Computed values

TiGe3O6 (P4/mmm) by SevenNet-l3i5 (machine-learned potential) (remark: without LO-TO splitting) => top optical phonon 785 cm⁻¹
SnSi$_3$O$_8$ (#5), pressurized to 3 GPa by PBEsol => mean electron mass 0.61 electron masses
LiAuS2 (C2/c) by PBE => density 5.479 g/cm³, mean distance to the nearest neighbour 2.398 Å, lattice constant a 12.29 Å, lattice constant b 4.355 Å, lattice constant c 6.319 Å, β of the conventional cell 106.1 °
strontium ruthenium tin oxide Sr₂RuSnO₆ (I4/m), +1.6% [001] uniaxial strain, lateral dimensions fixed by PBE => mean distance to the nearest neighbour 2.145 Å, shortest distance from Ru to its first shell of neighbours 2.012 Å, longest distance from Ru to its first shell of neighbours 2.039 Å
WMoS4 (R3m), +1.5% uniaxial strain along [1-100] by PBE+D3(BJ) => lattice constant a 3.188 Å, lattice constant c 35.96 Å, density 6.483 g/cm³, mean distance to the nearest neighbour 2.403 Å, shortest distance from W to its first shell of neighbours 2.406 Å, longest distance from W to its first shell of neighbours 2.419 Å
Al$_2$PAs (#156), pressurized to 1.5 GPa by GFN1-xTB (tight binding) => volume 21.0 Å³ per atom
tungsten disilicide (#123) by PBEsol => lowest optical phonon at the zone centre (negative if imaginary) 206.9 cm⁻¹
PbCaHfSnO$_6$ (#216) by HSE06@PBE => theoretical band gap 4.89 eV
MgTiO3 (P4mm) by PBEsol (remark: doubtful) => mean electron mass 0.94 electron masses
BaGa$_2$HfO$_6$ (#121) by SevenNet-0 (machine-learned potential) => energy of formation -2.35 eV per atom
Ge2BiSb3Te8 (Cm), -2.4% uniaxial strain along [100], other dimensions held by PBEsol => energy relative to the unstrained cell 3.682 meV/atom, uniaxial stress, positive in tension -1.608 GPa
alpha-potassium bifluoride, -0.75% axial strain in the [110] direction by PBEsol => lattice constant a 5.605 Å, lattice constant c 6.756 Å, density 2.444 g/cm³, mean distance to the nearest neighbour 1.543 Å, shortest distance from H to its first shell of neighbours 1.147 Å, longest distance from H to its first shell of neighbours 1.148 Å [experiment: unstrained KHF2 (I4/mcm): density 2.37 g/cm³; unstrained KHF2 (tetragonal, I4/mcm): a = 5.681, c = 6.824 Å]
cubic rubidium lead iodide (#221) by WC => theoretical smallest direct gap 1.314 eV
Rb2PtS2 (Immm), -3% biaxial strain in the (001) plane by PBE => volume 26.1 Å³ per atom [experiment: unstrained Rb2PtS2 (Immm): volume 26.33 Å³/atom (diffraction)]
SnGe3 (P3m1), +1% biaxial strain in the (11-20) plane by SevenNet-l3i5 (machine-learned potential) => energy relative to the unstrained cell 1.342 meV/atom, mean in-plane stress, positive in tension 0.800 GPa
HfTi$_2$IrSi$_4$ (#6), (001) in-plane biaxial strain of +3%, no out-of-plane cell relaxation by PBEsol => density of states within about 0.2 eV of the Fermi level 0.524 states/eV per atom, mean in-plane stress, positive in tension 10.24 GPa
elpasolite Cs$_2$NaYBr$_6$ (#225) by HSE06 => theoretical band gap 5.53 eV
zirconia (#137), under biaxial strain of -3.6% in the (110) plane by mBJ (remark: doubtful) => hole mass (harmonic mean over directions) 1.281 m_e
Cs$_3$YBr$_6$ (#225), pressurized to 6 GPa by PBEsol => mean electron mass 0.69 electron masses
AlAgCu$_2$ (#164) by LDA => mean Fermi velocity 8.297 10⁵ m/s
Cu$_2$SSe (#99) by rev-vdW-DF2 (remark: doubtful) => density 5.533 g/cm³, lattice constant c 5.164 Å
Ti$_{10}$CoHg$_6$ (#162) by PBE => energy of formation 0.01 eV per atom
V2RuCoSi2 (Pmn21), +1.2% shear strain between [010] and [001] by CHGNet 0.3.0 (machine-learned potential) => energy relative to the unstrained cell 0.168 meV/atom, shear stress 0.344 GPa
orthorhombic SiSe2 (Ibam) by PBEsol+D3(BJ) => mean electron mass 0.68 electron masses